| compound | symmetry | system | functional | remark | result | experimental value |
|---|---|---|---|---|---|---|
| Sm2Ni2Si2I | I4/mmm, no. 139 | - | r2SCAN | - | formation energy -0.9 eV/atom | - |
| Ca5Cd3O8 | R-3m, no. 166 | - | r2SCAN+rVV10 | - | bulk modulus 131 GPa | - |
| SrPdF4(110) surface | I4/mcm, no. 140 | - | r2SCAN | - | surface energy 0.6 J/m2 | - |
| TaTeI3 | C2/c | (110) surface | r2SCAN | - | surface energy 0.0 J/m2 | - |
| In8W7Se15S7 | R3 | - | r2SCANh | - | magnetic moment 0.0 μB/atom | - |
| ThNi2P2 | P4/nmm | (100) surface | RPBE | - | adsorption energy of H by RPBE -0.63 eV; adsorption energy of N by RPBE -0.66 eV; adsorption energy of H less that of N by RPBE 0.03 eV | - |
| Fe7Rh2Ga | P4/mmm, no. 123 | - | PBEsol | - | density 9.33 g/cm³; energy above competing phases 46 meV/atom; states at Fermi level 0.86 per eV per atom | - |
| Pt2Ga3Ge | Pn-3m | - | r2SCAN | - | bulk modulus 123 GPa | - |
| Zr6Ge5 | Ibam, no. 72 | isolated Cu solute atom | r2SCAN | - | heat of solution of Cu 0.40 eV; heat of solution of Cu at saturation 0.56 eV; change of volume by one atom of Cu -6.1 Å³; excess of the heat at saturation over that from the element 0.16 eV | - |
| Cu16Sb2Si7Se23(1-11) surface | P1, no. 1 | - | r2SCAN | may be polar | surface energy 0.3 J/m2 | - |
| Mg3Mo7O24 | P-1, no. 2 | - | r2SCAN+U | - | density 3.28 g/cm³; energy above competing phases 81 meV/atom | - |
| Mg9Be | Pmmn | - | r2SCAN | - | formation energy 0.1 eV/atom | - |
| Pt2CuB(102) surface | Pnma, no. 62 | - | r2SCAN | - | adsorption energy of H2O by r2SCAN -0.80 eV; adsorption energy of NH3 by r2SCAN -1.27 eV; adsorption energy of H2O less that of NH3 by r2SCAN 0.47 eV | - |
| ordered TiGe0.5Si1.5(110) surface | C2, no. 5 | - | r2SCAN | - | surface energy 1.6 J/m2 | - |
| Bi7Se11 | R-3m, no. 166 | - | r2SCAN+rVV10 | - | formation energy -0.4 eV/atom | - |
| Rh3Nb4O14 | P4_2/mnm, no. 136 | - | r2SCAN | - | formation energy -2.2 eV/atom | - |
| Zr4N5H(130) surface | I4, no. 79 | - | PET-MAD, on structures that it relaxed and DFT didn't | on (130), N next to Zr, H to N and Zr | barrier to splitting adsorbed NH3 by a learned potential, which relaxed the structures 0.43 eV; transition-state energy for splitting NH3 by a learned potential, which relaxed the structures -0.66 eV | - |
| CdVO3Cl | Pnma, no. 62 | - | r2SCAN+rVV10 | - | density 4.61 g/cm³; energy above competing phases 109 meV/atom; cohesive energy 4.69 eV/atom | - |
| wurtzite-derived Zn2SbN3 | Cmc2_1, no. 36 | - | HSE06 | - | computed least direct gap 1.51 eV; computed band gap with spin-orbit coupling 1.51 eV | Zn2SbN3 (alloy, P63mc): band gap = 1.55 eV (film, 4.25 K, near-band-edge photoluminescence) |
| Ag5Ga4Te9 | C2, no. 5 | - | r2SCAN | - | shear modulus 14 GPa; Young's modulus 39 GPa | - |
| Ta3Co3GaSiAs(111) surface | C222_1, no. 20 | no spin | r2SCAN | may be polar | surface energy 2.8 J/m2 | - |
| AgAuInGaO4 | P2_1/m, no. 11 | - | the study of doping limits (r2SCAN, against HSE06's band edges) | - | p-type doping limit above the valence-band top -0.96 eV; n-type doping limit below the conduction-band bottom 0.32 eV | - |
| PrWN3(121) surface | Pnma, no. 62 | - | r2SCAN | - | surface energy 1.2 J/m2 | - |
| Li2MgNi2CuAs3 | Amm2 | (140) surface, no spin | r2SCAN | - | surface energy 0.9 J/m2 | - |